Simulation summary

trigonal Hf2TiO6 (space group P-3m1, #164) | r2SCAN | reciprocal of the direction-averaged inverse hole effective mass: 0.700 m_e
cubic ZrS2 (space group Fm-3m, #225) | HSE06 | computed minimum direct band gap: 0.575 eV
tetragonal TiNbO4 (space group P-4m2, #115) | SevenNet-0 (machine-learned potential) | second-order elastic constant C11: 245.7 GPa | second-order elastic constant C12: 210.1 GPa | second-order elastic constant C13: 65.40 GPa | second-order elastic constant C33: 167.3 GPa | second-order elastic constant C44: -25.54 GPa
CrGeTe3, sheet, on the lattice of CrSiTe3 | LDA | largest on-site spin moment: 3.410 Bohr magnetons
orthorhombic BaGdAgTe3 (space group Cmcm, #63) | PBE+U | lattice parameter a: 4.555 Å | b: 15.17 Å | c-axis lattice parameter: 11.58 Å
As2Se3, two-dimensional crystal, +0.8% biaxial strain in its plane | PBE+D3 | EA: 3.77 eV
RbTl2Bi (space group Fm-3m) | PBE | lattice parameter a: 8.292 Å | crystallographic density D_x: 8.193 g/cm³ | mean NN distance: 3.591 Å | shortest Bi–X distance (X in the first shell): 3.591 Å | longest Bi bond length in the first coordination shell: 3.591 Å
BaMnFeO4 (space group Cmc21) | PBE+U | total magnetic moment per atom: 0.00 Bohr magnetons per atom
chalcopyrite MgSiN2 (space group I-42d, #122) | PW91 | modulus of rigidity (Hill average): 94.17 GPa | aggregate Young's modulus Y (VRH): 238.0 GPa | second-order elastic constant C11: 299.5 GPa | second-order elastic constant C12: 89.29 GPa | second-order elastic constant C13: 143.7 GPa [experiment: MgSiN2 (Pna21): shear modulus = 113 GPa (powder), Young's modulus = 281 GPa (ceramic)]
InBi (space group P4/nmm), +2.4% uniaxial strain along [001] | PBE | ⟨ε_⊥⟩: -0.663 %
rhombohedral Sc4AlN5 (space group R-3m, #166), +1.8% shear strain between [11-20] and [0001] | PBEsol | mean NN distance: 2.171 Å | shortest N–X distance (X in the first shell): 2.095 Å | longest N bond length in the first coordination shell: 2.233 Å
hexagonal Y3Co8Sn4 (space group P6_3mc, #186) | PBE | largest on-site spin moment: 1.370 Bohr magnetons
rhombohedral Co3NiSi4 (space group R3, #146), +3% biaxial strain in the (0001) plane, other dimensions held | PBE | mean NN distance: 2.358 Å | shortest Ni–X distance (X in the first shell): 2.356 Å | longest Ni bond length in the first coordination shell: 2.784 Å
orthorhombic Co5PdGe2Si (space group Amm2, #38) | r2SCAN (remark: doubtful: it includes the strain energy of another functional's geometry) | ΔE_f: -0.15 eV per atom
rhombohedral Cd3ZnS3Se (space group R3m, #160) | PET-OMAD-S (machine-learned potential) | volume per atom: 24.0 Å3/atom
cubic MoAl2 (space group Fm-3m, #225) | SevenNet-l3i5 (machine-learned potential) | ΔE_f: 0.55 eV per atom
GaSe, sheet, +1.5% uniaxial strain in its plane, at right angles to a shortest lattice vector | PBE | computed minimum direct band gap: 1.785 eV
BiSbSeTe2, sheet, +1.5% uniaxial strain in its plane, at right angles to a shortest lattice vector | PBE | computed band gap: 0.62 eV
orthorhombic PbTaCSn (space group Pmm2, #25) | LAK (remark: doubtful: it includes the strain energy of another functional's geometry) | ΔE_f: 0.57 eV per atom
CaVGe2O7 (space group Ama2) | PBE+U | lattice parameter a: 7.299 Å | b: 15.33 Å | c-axis lattice parameter: 5.508 Å
tetragonal SnC3 (space group P-4m2, #115) | PET-OMAD-S (machine-learned potential) | ΔE_f: 1.39 eV per atom
SnSe2, two-dimensional crystal | PBEsol | in-plane ⟨Y_2D⟩: 60.64 N/m
rock-salt MgS (space group Fm-3m) | PBE | volume per atom: 17.8 Å3/atom [experiment: volume = 17.61 Å³/atom (diffraction)]
Al3InP4 (space group P-43m) | LDA | volume per atom: 21.1 Å3/atom
rhombohedral Tl3AsS3 (space group R3m, #160), -2% biaxial strain in the (11-20) plane | GW (G₀W₀@PBE) | computed minimum direct band gap: 1.340 eV
YScSi2O7 (space group C2) | PBEsol | volume per atom: 12.1 Å3/atom
FeB-type HfSi (space group Pnma) | PBEsol | volume per atom: 16.8 Å3/atom [experiment: volume = 16.97 Å³/atom (diffraction)]
rhombohedral GaAl6As6Sb (space group R3m, #160) | PBE | lattice parameter a: 4.106 Å | c-axis lattice parameter: 70.42 Å | crystallographic density D_x: 3.891 g/cm³ | mean NN distance: 2.494 Å
trigonal Re2SSe3 (space group P-3m1, #164) | LDA | density of states within about 0.4 eV of the Fermi energy: 0.675 states/eV per atom
rock-salt InP (space group Fm-3m, #225) | rVV10 | density of states within about 0.2 eV of the Fermi energy: 0.576 states/eV per atom
ZrPt3Se8 (space group P2/m), at 2 GPa | PBE+D3(BJ) | density of states within about 0.4 eV of the Fermi energy: 0.281 states/eV per atom
orthorhombic RbCo2F5 (space group Imma, #74) | PBE+U | volume per atom: 15.9 Å3/atom